Simulation summary

Crystal; Symmetry; Case; Method; Result; experiment
Sr3Cu2Fe2O5S2; I4/mmm; -2% biaxial strain in the (001) plane; SevenNet-l3i5 (machine-learned potential); "energy relative to the unstrained structure 7.205 meV atom⁻¹; ⟨σ_∥⟩ (tension positive) -3.959 GPa"; -
β-cristobalite silicon dioxide; I-42d, #122; +1.2% biaxial strain in the (100) plane; hybrid DFT (HSE06); "calculated smallest direct gap 7.449 eV; energy relative to the unstrained structure 1.052 meV atom⁻¹; ⟨σ_∥⟩ (tension positive) 1.313 GPa"; unstrained SiO2 (P42/mnm): optical gap 8.75 eV (single crystal, 290 K, optical absorption threshold)
SrBi2O4; C2/m, #12; at 1 GPa; DFT-LDA; calculated E_gap 2.47 eV; -
TlCrIO6; C2; spins parallel; DFT (PBEsol); net magnetization 0.22 μ_B/atom; -